Computed values

According to HSE, VPO₂F₆ (P1) has a calculated band gap Eg of 5.15 eV.
At the r²SCAN level, Ba₂CuWO₆ (I4/mmm) shows a bulk modulus K of 129 GPa.
According to HSE, Zn₁₅PdTe₁₅ (Pmn2₁) has a calculated band gap Eg of 1.61 eV.
At the the study of adsorption in HSE06+D4 (starting from r2SCAN+rVV10's structures) level, the Ba₃GaSe₅ (111̄) surface (C2/m) (slab: large) shows an E_ads(H) from HSE06+D4 of 0.23 eV.
According to r²SCAN, Ti₉Si₅Te₂ (P2₁/c) has a density ρ of 5.20 g cm⁻³, an E_hull (compound itself excluded from the hull) of 28 meV per atom, an energy of cohesion of 5.17 eV atom⁻¹ and a density of states at the Fermi level of 0.59 per eV per atom.
According to r²SCAN, Ti2V10W3Ag5 (P4/nmm) has a largest atom-resolved magnetic moment of 0.95 μB, a μ0M of 0.00 T, an absolute value of the spin polarization at EF of 0.00 % and a lowest energy among non-FM spin configurations, referenced to FM of -9.3 meV per magnetic atom.
According to r2SCAN+rVV10, the Rh₄AgIn₅ (310) surface (P4/m) has a work function Φ of 4.64 eV.
At the r²SCAN level, DyRuSi₂ (P2₁/m) shows a bulk modulus K of 142 GPa.
At the r²SCAN level, CsPdRh₂Te₆ (P3̄1m) shows a calculated band gap Eg of 0.00 eV.
At the HSE level, CaMnO3 (Pnma) shows a calculated min. direct gap of 2.64 eV, a density ρ of 4.67 g cm⁻³ and an E_hull (compound itself excluded from the hull) of 30 meV per atom. Experimentally, it has an optical gap of 1.55 eV (at room temperature, from the onset of optical conductivity).
At the r2SCAN+rVV10 level, aluminium tantalate (AlTaO₄) (I4₁md) shows a cell volume per atom of 10.2 Å^3/atom. When AlTaO4 (C2/m) is measured, the volume is 11.73 Å³/atom (diffraction).
At the HSE06, as a correction to r2SCAN+rVV10 level, the Ba₇S₃F₈ (0001) surface (R3̄m) (against: CdTe) shows an ionization energy (HSE06) of 5.00 eV and an E_vac − EC (HSE06) of 0.52 eV.
According to r²SCAN, LiBaAl₃N₄ (P1̄) has a bulk modulus K of 135 GPa.
According to r²SCAN, the ordered V₃Ge₀.₅Si₀.₅ (111) surface (Pm3̄) has a work function Φ of 3.96 eV.
According to r²SCAN, Ca₂N₃ (C2/m) (treated as non-magnetic) has a calculated band gap Eg of 0.00 eV.
At the r²SCAN level, CsCu₆O₈ (P4₂/nmc) shows a density ρ of 3.35 g cm⁻³, an E_hull (compound itself excluded from the hull) of 110 meV per atom and an energy of cohesion of 3.83 eV atom⁻¹.
At the r2SCAN+rVV10 level, Cs5AuI4 (C2/m) shows a density ρ of 5.03 g cm⁻³, an E_hull (compound itself excluded from the hull) of 13 meV per atom and an energy of cohesion of 2.83 eV atom⁻¹.
At the r2SCANh level, Ca₂₄IrSb₇(BO₃)₈ (P3̄m1) shows a cell volume per atom of 17.9 Å^3/atom.
At the r²SCAN level, Sm₂SnSb (R3̄m) shows a density ρ of 7.11 g cm⁻³, an E_hull (compound itself excluded from the hull) of 119 meV per atom and a density of states at the Fermi level of 0.56 per eV per atom.
At the r²SCAN level, famatinite-type In₀.₂₅Ga₀.₇₅N shows a high-frequency dielectric constant ε∞ (r2SCAN) of 6.14.
According to r²SCAN, the Ni₄Pt₅ (113̄) surface (C2/m) (remark: on (11−3), O next to Ni, H to Pt) has a r²SCAN barrier height ΔE‡ for dissociating adsorbed H₂O of 0.86 eV, a H₂O dissociation barrier starting from the gas-phase molecule at the r2SCAN level of 0.20 eV and an ETS for H₂O dissociation in r2SCAN of 0.2 eV.
According to r2SCAN+U, Co₈OsO₄(SO₄)₇ (Pm) has a modulus of rigidity of 42 GPa and a Young's modulus of 106 GPa.
At the r²SCAN level, the CoCuAl₂ (110) surface (Cmme) (treated as non-magnetic) shows a work function Φ of 4.73 eV.
At the r2SCAN+rVV10 level, CaRh(OH)Te₂ (R3m) shows a formation energy from the elements of -1.31 eV atom⁻¹.